PET-OMAD-S (machine-learned potential) predicts that RhZn2Ga in P2_1/m has an atomic volume of 13.7 Å3/atom. MACE-MPA-0 (machine-learned potential) predicts that InNbO4 in C2 has an atomic volume of 12.7 Å3/atom. In the lab, InNbO4 (P2/c) shows a volume of 11.96 Å³/atom (diffraction).